DFT results

Compound, Symmetry, System, expt., Functional, Remark, Result
SrRbCO3F, "P-6m2, #187", -, "volume 16.65 Å³/atom (293 K, diffraction)", SevenNet-0+D3(BJ) (machine-learned potential), -, V/N 16.8 Å³ per atom
ordered Hf1.5Zr0.5Rh, "P4/mmm, #123", -, -, vdW-DF2, -, V/N 20.3 Å³ per atom
ordered Si0.5Ge0.5, "P63mc, #186", -, -, PET-MAD-S 1.6 (machine-learned potential), -, V/N 21.4 Å³ per atom
HgPbS2, "P3m1, #156", -, -, HISS, -, calculated E_gap 1.60 eV
RhNaRb2I6, "P-3m1, #164", -, -, LDA, -, V/N 37.4 Å³ per atom
Ba2As, "Fm-3m, #225", -, -, r2SCAN, -, unit-cell edge length a 7.849 Å; D_calc 4.803 g/cm^3; nearest-neighbor distance averaged over all atoms 3.399 Å
beta-Al2TiO5, Cmcm, -, -, r2SCAN, without LO-TO splitting, highest optical phonon frequency at Γ 896 cm^-1
ordered K2Se0.5Te0.5, "R-3m, #166", -, -, PBEsol, -, calculated E_gap 1.99 eV
montroydite (mercury(II) oxide), "Pnma, #62", -, volume 16.07 Å³/atom (diffraction), r²SCAN+D3(BJ)+SOC, -, V/N 16.3 Å³ per atom
Zn3CdS2Se2, "Amm2, #38", -, -, PET-OMAD-S (machine-learned potential), without LO-TO splitting, highest optical phonon frequency at Γ 300 cm^-1
Pb5HgS6, P-3m1, -, -, SevenNet-l3i5 (machine-learned potential), without LO-TO splitting, highest optical phonon frequency at Γ 240 cm^-1
In2CsClBr2, "I4/mmm, #139", -, -, LDA, -, "orientationally averaged electronic relative permittivity εr,∞ 4.471; directionally averaged long-wavelength refractive index 2.115"
BiAuS2, "R-3m, #166", biaxially strained by +1.5% in the (0001) plane, -, PET-OMat-S (machine-learned potential), -, lowest Γ-point phonon frequency excluding acoustic modes (imaginary reported as negative) 38.88 cm^-1
Ti2Zr3Zn, "P4/mmm, #123", -, -, PBEsol, -, K0 104 GPa
Al3Cu4Rh, "P3m1, #156", -, -, MACE-MPA-0 (machine-learned potential), -, K0 120 GPa
BaPt3B2, P6/mmm, on the lattice of BaRh3B2, -, TM, -, calculated E_gap 0.00 eV
SnPt3S8, P-3m1, -, -, r²SCAN+D3(BJ), -, me* 0.60 m_0
HfRuRhGa, F-43m, +4.5% biaxial strain in the (001) plane, -, HSE06, -, calculated E_gap 0.00 eV
Cd4SSe2Te, "P-4m2, #115", -, -, PBEsol, -, me* 0.05 m_0
Ta2NaKO6, "Fm-3m, #225", -, -, PBEsol, -, arithmetic mean of the Voigt and Reuss shear moduli 123.5 GPa; Young's modulus E in the Hill approximation 308.7 GPa; elastic stiffness c11 464.8 GPa; elastic stiffness c12 76.14 GPa; elastic stiffness c44 90.43 GPa
KMgAuSe2, P2/c, -, -, PBEsol, -, "orientationally averaged electronic relative permittivity εr,∞ 5.301; directionally averaged long-wavelength refractive index 2.302"
Sc4HfCu, P4/mmm, -, -, WC, -, V/N 21.0 Å³ per atom
VSi, P213, -, -, PET-OMAD-S (machine-learned potential), -, vL (polycrystal) 7.254 km/s; vt (polycrystal) 3.622 km/s; θD from the mean sound velocity 515.1 K
SnHgCu2Se2Te2, "Fmm2, #42", -1% strain applied along the [010] axis, -, HSE06, -, E_strained − E_unstrained 0.508 meV/atom; uniaxial tensile stress (negative in compression) -0.590 GPa